First-principles data

According to PET-MAD-S 1.6 (machine-learned potential), NaSrHgBi (F-43m) has a V/N of 31 Å³ per atom.
According to PBEsol+D3, Cs2SiS3 (C2/m) (uniaxial strain ∥ [100]: +3%, transverse dimensions constant) has a computed VBM–CBM gap of 2.9 eV.
According to PET-OMAD-S+D3(BJ) (machine-learned potential), Ga7AlTe3Se5 (P3m1) has a V/N of 25 Å³ per atom.
When unstrained ZnSe (zincblende, F-43m) is measured, the band gap is 2.7 eV (298 K). According to HSE06, ZnSe (P63mc) (-1.6% uniaxial strain along [11-20]) has a computed VBM–CBM gap of 2.5 eV.
When unstrained MgWO4 (P2/c) is measured, the band gap is 4.95 eV (77 K, excitation threshold of thermally stimulated luminescence). At the M06-SX level, wolframite-type MgWO4 (P2/c) (-0.5% biaxial strain in the (001) plane) shows a computed VBM–CBM gap of 5.6 eV.
At the revTPSS level, InB3P4 (P3m1) shows an electronic DOS in a window of about ±0.2 eV centered on the Fermi energy of 0.172 states/eV per atom.
At the MACE-MPA-0 (machine-learned potential) level, Sc2TiO3 (P-3m1) shows a Hill-averaged shear modulus GH of 80.07 GPa, a Hill-averaged Young's modulus of 211.7 GPa, an elastic tensor component C11 of 291.6 GPa, an elastic tensor component C12 of 145.3 GPa, an elastic tensor component C13 of 145.9 GPa and an elastic tensor component C33 of 332.2 GPa.
At the HSE06 level, ScIrFeB2 (I-4m2) shows a formation enthalpy of -0.6 eV per atom.